DFT results

| crystal | symmetry | system | theory | result | experimental value |
|---|---|---|---|---|---|
| ZnBeTe2 | I-42d | - | r2SCAN+rVV10 | volume 25.1 Å³ per atom | - |
| La2NI | P63/mmc | - | Meep, on r2SCAN | wire grid's extinction ratio at 365 nm 8.6 dB; wire grid's transmittance at 365 nm 79 % | - |
| La₂C | R-3m | - | DFT (r2SCAN) | volume 28.2 Å³ per atom | - |
| antiperovskite Fe₃RhN | - | - | DFT (r2SCAN) | net magnetic moment 1.92 μB per atom | net moment 1.66 μB/atom (from the saturation magnetisation) |
| Gd₃Sc₅O₁₂ | Ia-3d | - | Boltzmann equation in r2SCAN | mean width of the phonons, as a share of their frequency, at 300 K by the Boltzmann equation in r2SCAN 3.79 % | - |
| CuGa3As2Te2 | P-4m2 | - | r2SCAN, harmonic | lowest optical phonon at Γ (negative if imaginary) by r2SCAN 52 cm⁻¹; highest phonon at Γ without the LO shift by r2SCAN 258 cm⁻¹; lowest phonon among the waves that double the cell (negative if imaginary) by r2SCAN 35 cm⁻¹; most imaginary phonon (negative, or 0 if there is none) by r2SCAN 0 cm⁻¹; top of the phonon spectrum by r2SCAN 269 cm⁻¹; mean phonon frequency by r2SCAN 155 cm⁻¹ | - |
| Mg₄CdTe₅ | P3m1 | temperature: 300, mass of: Cd, mass: 24.3 | Boltzmann equation in r2SCAN, with Cd's mass set to 24.3 | mean lattice thermal conductivity at 300 K by the Boltzmann equation in r2SCAN, with one element's mass changed 10.31 W/(m K); lattice thermal conductivity in its best direction at 300 K by the Boltzmann equation in r2SCAN, with one element's mass changed 10.68 W/(m K); lattice thermal conductivity in its worst direction at 300 K by the Boltzmann equation in r2SCAN, with one element's mass changed 9.59 W/(m K); ratio of the best direction's lattice thermal conductivity to the worst's at 300 K by the Boltzmann equation in r2SCAN, with one element's mass changed 1.11; mean lattice thermal conductivity with one isotope of each element at 300 K by the Boltzmann equation in r2SCAN, with one element's mass changed 10.73 W/(m K); mean width of the phonons, as a share of their frequency, at 300 K by the Boltzmann equation in r2SCAN, with one element's mass changed 1.17 % | - |
| TbCrGeO₅ | Pbam | - | r2SCAN+U | highest vibration at Γ, without the longitudinal shift 864 cm⁻¹; share of the strongest infrared line in the strength of all 15 %; strength of the strongest infrared line 878 km/mol per formula unit; strength per volume of all the infrared lines 66.28 km/mol per Å³ | - |
| HfPd₆Sn | Fm-3m | - | DFT (r2SCAN) | bulk modulus 182 GPa | - |
| MgTi₅O₁₁ | Cmc2₁ | - | DFT (r2SCAN) | formation energy -3.24 eV per atom | - |
| ZrNiB₄ | Cmmm | - | DFT (r2SCAN) | density 6.03 g/cm³; energy above competing phases 9 meV/atom; cohesive energy 6.46 eV/atom; states at Fermi level 0.29 per eV per atom | - |
| AgGaTe2 | I-42d | - | strained cells' stresses (r2SCAN) | longitudinal modulus, as AMSET was given it 70 GPa | - |